Calculated properties

We ran DFT (LDA) on ordered Ge0.5Si0.5O2 (space group #65) (ε_biax = -1% in the (001) plane) and found that its atomic volume is 8.4 Å^3/atom.

When 2H-AgCoO2 (space group P63/mmc) (+2.25% biaxial strain in the (0001) plane) is calculated with PBE+U, the atomic volume is 11.6 Å^3/atom.

We ran DFT-PBEsol on Cu2OSe (space group #187) and found that its atomic volume is 15.3 Å^3/atom.

We ran MACE-MPA-0 (machine-learned potential) on BaAl2TiO6 (space group #123) and found that its atomic volume is 10.7 Å^3/atom.

We ran DFT (LDA) on ordered InP0.5Sb0.5 (space group #156) (ε_[0001] = +1%, uniaxial) and found that its atomic volume is 29.3 Å^3/atom.

We ran DFT-PBEsol on SnWO5 (space group #107) and found that its atomic volume is 18.7 Å^3/atom.

When Pt4CuAl10 (space group #139) is calculated with DFT-PBE, the atomic volume is 17.3 Å^3/atom.

We ran PBE+D3(BJ) on VAsCl (space group #156) and found that its atomic volume is 17.4 Å^3/atom.

When Na2LiSc3S6 (space group #10) is calculated with RPBE, the atomic volume is 19.3 Å^3/atom.

We ran PBE+U on GdZnGe (space group P63/mmc) and found that its atomic volume is 21.0 Å^3/atom.

We ran MACE-MPA-0+D3(BJ) (machine-learned potential) on SiO2 (space group C2/c) (-1.5% uniaxial strain along [010]) and found that its atomic volume is 13.8 Å^3/atom. In experiments on unstrained SiO2 (C2/c), the volume is 17.22 Å³/atom (diffraction).

We ran DFT-PBEsol on o-HfO2 (space group #29) (ε_[100] = -1%, uniaxial) and found that its atomic volume is 10.9 Å^3/atom. Measurements on unstrained HfO2 (P21/c) find a volume of 11.53 Å³/atom (diffraction).

When thortveitite-type In2Ge2O7 (space group #12) (external pressure of 10 GPa) is calculated with SevenNet-l3i5 (machine-learned potential), the atomic volume is 12.6 Å^3/atom. Measurements on In2Ge2O7 (C2/m) at ambient pressure find a volume of 12.73 Å³/atom (300 K, diffraction).

We ran DFT-PBE on ZnHfF6 (space group Fm-3m) (-1.2% biaxial strain in the (110) plane) and found that its atomic volume is 16.6 Å^3/atom.

When Y2Pt2BiSb (space group R3m) is calculated with MACE-MPA-0 (machine-learned potential), the atomic volume is 24.7 Å^3/atom.

When WTi2SiO8 (space group #6) is calculated with DFT-r2SCAN, the atomic volume is 10.0 Å^3/atom.

We ran DFT-PBEsol on TaPO (space group P21/c) (remark: doubtful: it relaxed to a cell whose proportions differ from the given one's by over 8%) and found that its atomic volume is 14.0 Å^3/atom.

When ordered Sn0.25Ge0.375Si0.375 (space group #8) (ε_[100] = +1%, uniaxial) is calculated with MACE-MPA-0 (machine-learned potential), the atomic volume is 24.8 Å^3/atom.

When SiCO4 (space group P2) (-2.4% biaxial strain in the (010) plane) is calculated with DFT-PBEsol, the atomic volume is 9.3 Å^3/atom.

When In3As2Sb (space group #119) is calculated with PBE+D4, the atomic volume is 30.8 Å^3/atom.

When MnFe2Pt (space group #25) (ε_biax = +2% in the (100) plane) is calculated with DFT-PBE, the atomic volume is 13.5 Å^3/atom.

We ran PET-OMat-S (machine-learned potential) on Ga3AlO6 (space group R3) (+0.75% uniaxial strain along [0001]) and found that its atomic volume is 9.8 Å^3/atom.

We ran DFT-PBEsol on WMoC (space group #119) (ε_[110] = -0.8%, uniaxial) and found that its atomic volume is 12.1 Å^3/atom.

When ordered Mg0.75Zn0.25O (space group #166) (ε_biax = -2% in the (0001) plane) is calculated with rigid-ion Morse (force field), the atomic volume is 9.1 Å^3/atom.

We ran DFT (LDA) on CaTiSiO5 (space group #15) (ε_biax = +4.5% in the (100) plane) and found that its atomic volume is 11.9 Å^3/atom. In experiments on unstrained CaTiSiO5 (C2/c), the volume is 11.43 Å³/atom (diffraction).

We ran DFT-PBE on Zn4ReGa (space group F-43m) and found that its atomic volume is 14.5 Å^3/atom.

When NbAl5 (space group #182) (ε_[0001] = +1.6%, uniaxial) is calculated with DFT-r2SCAN, the atomic volume is 16.1 Å^3/atom.

We ran DFT (LDA) on ScSbSe2Te (space group #160) and found that its atomic volume is 26.0 Å^3/atom.

When manganite (HMnO2) (external pressure of 16 GPa) is calculated with DFT-r2SCAN, the atomic volume is 7.6 Å^3/atom. In experiments on HMnO2 (P21/c) at ambient pressure, the volume is 8.45 Å³/atom (diffraction).

When Ge7Si5 (space group #8) (ε_biax = -2.4% in the (001) plane) is calculated with DFT-PBEsol, the atomic volume is 21.0 Å^3/atom.

We ran DFT-r2SCAN on TiMo4Cr3N8 (space group #156) (external pressure of 4 GPa) and found that its atomic volume is 9.2 Å^3/atom.

When Hf5Zr2N7 (space group #12) (external pressure of 6 GPa) is calculated with vdW-DF-cx, the atomic volume is 11.4 Å^3/atom.